HSE06 hybrid DFT gives Ba$_{2}$PbF$_{6}$ (space group Immm) (+0.8% biaxial strain parallel to (010)) a longest Pb bond length in the first coordination shell of 2.628 angstrom and a strain component in the direction normal to (010) of -0.709 %.
r2SCAN meta-GGA gives ordered In$_{0.5}$Al$_{0.5}$N (space group P3m1) (at 4 gigapascals) a volumetric strain of -2.255 %.
rVV10 predicts that InSb3STe3Se2 (space group Cm) has a max. Γ phonon freq. (computed cell) of 192.3 cm^-1 and an excess enthalpy over a mechanical mixture of Cm InSb$_{3}$STe$_{5}$ and Cm InSb$_{3}$SSe$_{5}$ of -9.463 meV atom⁻¹.
MGGAC predicts that ScGaAl$_{2}$N$_{4}$ (space group Pm) has an electron effective mass of 0.30 m_e.
GGA-PBEsol predicts that Li$_{2}$ZnSnS$_{4}$ (space group I-42m) (remark: without LO-TO splitting) has a highest optical phonon frequency at Γ of 388 cm^-1.
HISS gives niobium digermanide (space group I4/mmm) a lowest ω$_{opt}$(Γ) (< 0 if imaginary) of 162.9 cm^-1.
PET-OMat-S (machine-learned potential) predicts that CaLaCeZn (space group I4/mmm) has a c$_{44}$ of 21.31 GPa, a ν (Hill average) of 0.254, a longitudinal wave velocity of the polycrystalline aggregate of 3.177 km s⁻¹, a polycrystalline shear wave velocity of 1.825 km s⁻¹ and a Debye temperature (elastic) of 189.2 K.
r2SCAN+D4 gives Lu$_{2}$S$_{2}$BrI (space group Pmm2) a mean atomic volume of 30.6 Å³ per atom.
In experiments on unstrained NaGaO2 (Pna21), the volume is 13.12 Å³/atom (diffraction). r2SCAN meta-GGA gives sodium metagallate (space group R-3m) (+2% biaxial strain parallel to (0001)) a mean atomic volume of 10.5 Å³ per atom.
GGA-PBEsol predicts that ruthenium sesquioxide (space group R-3c) has a computed E$_{g}$ of 0.00 eV.
MS-PBEl predicts that Zr$_{2}$N (space group I4$_{1}$/amd) has a computed E$_{g}$ of 0.00 eV.
SOGGA gives Ga$_{7}$N$_{2}$P$_{4}$As (space group R3m) a computed E$_{g}$ of 0.00 eV.
HSEsol gives Sr2RuGa (space group R3m) (at 3 GPa) a near-Fermi-level density of states (DOS, window half-width ≈ 0.2 eV) of 0.691 states/eV per atom and a Fermi velocity averaged over the Fermi surface of 4.278 10⁵ m/s.
HISS+SOC gives Rb$_{2}$AuH$_{5}$ (space group I4mm) (+3.6% biaxial (001) strain at constant perpendicular cell length) a lowest ω$_{opt}$(Γ) (< 0 if imaginary) of 55.88 cm^-1.
WC predicts that Ta3Se (space group Pm-3n) has a mean atomic volume of 17.2 Å³ per atom.
HSE06 hybrid DFT gives Ag$_{2}$ZnSiO$_{4}$ (space group Pc) (-3% biaxial strain parallel to (001)) a longest O bond length in the first coordination shell of 1.636 angstrom and a strain component in the direction normal to (001) of 3.854 %.
r2SCAN meta-GGA predicts that WZnAl$_{2}$ (space group I-4m2) (at 10 gigapascals) has a lowest ω$_{opt}$(Γ) (< 0 if imaginary) of 151.7 cm^-1.
PET-OMAD-S (machine-learned potential) gives InAl$_{5}$N$_{4}$As$_{2}$ (space group R3) a B$_{0}$ of 103 GPa.
GGA-PBEsol predicts that CdAgPO4 (space group I-4) has a lowest ω$_{opt}$(Γ) (< 0 if imaginary) of 46.23 cm^-1, a ⟨ε$_{∞}$⟩ of 3.287, a n$_{avg}$ (long-wavelength limit, mean over directions) of 1.813 and a birefringence Δn (n$_{e}$ − n$_{o}$) of -0.040.
In experiments on HfO2 (monoclinic, P21/c), the refractive index is 1.89 (film, at 630 nm, sputtered 180 min, 780 nm thick, spectrophotometry). In experiments on unstrained HfO2 (phase not stated), the electronic permittivity is 4 (refractive index squared). GGA-PBEsol predicts that monoclinic HfO2 (space group P21/c) (+1.5% shear strain between [100] and [010]) has a lowest ω$_{opt}$(Γ) (< 0 if imaginary) of 115.0 cm^-1, a ⟨ε$_{∞}$⟩ of 4.949 and a n$_{avg}$ (long-wavelength limit, mean over directions) of 2.225.
r2SCAN meta-GGA predicts that La$_{2}$ZrScGe$_{2}$ (space group Immm) (at 8 gigapascals) has a near-Fermi-level density of states (DOS, window half-width ≈ 0.2 eV) of 1.096 states/eV per atom.
HSE06 hybrid DFT predicts that Na$_{2}$AlH$_{5}$ (space group P4/mmm) has a computed E$_{g}$^dir of 3.250 eV.
GGA-PBEsol gives Sr$_{2}$AlAsO$_{6}$ (space group Fm-3m) (-1% [111] uniaxial strain) (remark: without LO-TO splitting) a highest optical phonon frequency at Γ of 798 cm^-1.
MACE-MPA-0 (machine-learned potential) gives Y$_{2}$MnFe$_{3}$Al$_{4}$C$_{2}$ (space group Fmmm) a mean atomic volume of 13.9 Å³ per atom.